Computed values

Crystal; Symmetry; experiment; Method; Mean atomic volume [Å^3/atom]
CsCl-type LuMg; -; volume 25.89 Å³/atom (diffraction); MACE-MPA-0 (machine-learned potential); 26.0
TiNbSi₂; Cmmm; -; PBEsol; 14.9
Tl2InCl3; Cmmm; -; WC; 26.5
K₂CdZnP₂; P6̄m2; -; PBEsol; 25.6